Simulation summary

Within r²SCAN, Zr2CdC [P63/mmc] is found to have a density ρ of 6.936 g/cm^3, an average nearest-neighbor distance of 2.524 angstrom, a cell length a of 3.332 angstrom, a c-axis lattice parameter of 15.28 angstrom and an average distance from the Cd site to its 12 nearest neighbors of 3.270 angstrom.

Within r²SCAN, Au3Li7 [C2/m] is found to have a density ρ of 6.974 g/cm^3, an average nearest-neighbor distance of 2.662 angstrom, a cell length a of 14.25 angstrom, a b-axis length of 4.151 angstrom, a c-axis lattice parameter of 5.482 angstrom and an angle between the a and c axes of the conventional cell of 110.1 degrees.

Measurements on FeCN2 (P63/mmc) find a = 3.269, c = 9.401 Å (293 K, diffraction). FeCN2 [P63/mmc] was studied in r²SCAN (remark: not the ground state), where its density ρ equals 3.855 g/cm^3, its average nearest-neighbor distance equals 1.463 angstrom, its cell length a equals 3.148 angstrom, its c-axis lattice parameter equals 9.622 angstrom and its average distance from the Fe site to its 6 nearest neighbors equals 2.165 angstrom.

rhombohedral lead tin magnesium telluride (Pb₃SnMgTe₅) [R3m, no. 160] was studied in GGA-PBEsol, where its density ρ equals 7.398 g/cm^3, its average nearest-neighbor distance equals 3.131 angstrom, its cell length a equals 4.466 angstrom, its c-axis lattice parameter equals 54.67 angstrom and its average distance from the Mg site to its 6 nearest neighbors equals 3.017 angstrom.

Within GGA-PBEsol, tetragonal FeGeAl [I4mm, no. 107] is found to have a density ρ of 6.631 g/cm^3, an average nearest-neighbor distance of 2.513 angstrom, a cell length a of 3.146 angstrom, a c-axis lattice parameter of 7.866 angstrom and an average distance from the Ge site to its 14 nearest neighbors of 2.750 angstrom.

As measured, Pd2Al3 (P-3m1) has a density of 6.132 g/cm³ (X-ray) and a = 4.216, c = 5.166 Å (hexagonal, X-ray diffraction). δ-Pd₂Al₃ was studied in r²SCAN, where its density ρ equals 6.136 g/cm^3, its average nearest-neighbor distance equals 2.531 angstrom, its cell length a equals 4.219 angstrom, its c-axis lattice parameter equals 5.158 angstrom and its average distance from the Pd site to its 11 nearest neighbors equals 2.686 angstrom.

Within GGA-PBEsol, tetragonal intermetallic FeCo₂Al [P4/mmm, no. 123] is found to have a density ρ of 7.497 g/cm^3, an average nearest-neighbor distance of 2.435 angstrom, a cell length a of 3.942 angstrom, a c-axis lattice parameter of 2.860 angstrom and an average distance from the Al site to its 14 nearest neighbors of 2.597 angstrom.

Within r²SCAN, triclinic Zn₂SnPbAs₂Sb₂ [P1, no. 1] is found to have a density ρ of 6.069 g/cm^3, an average nearest-neighbor distance of 2.577 angstrom, a cell length a of 7.540 angstrom, a b-axis length of 7.540 angstrom and a c-axis lattice parameter of 8.676 angstrom.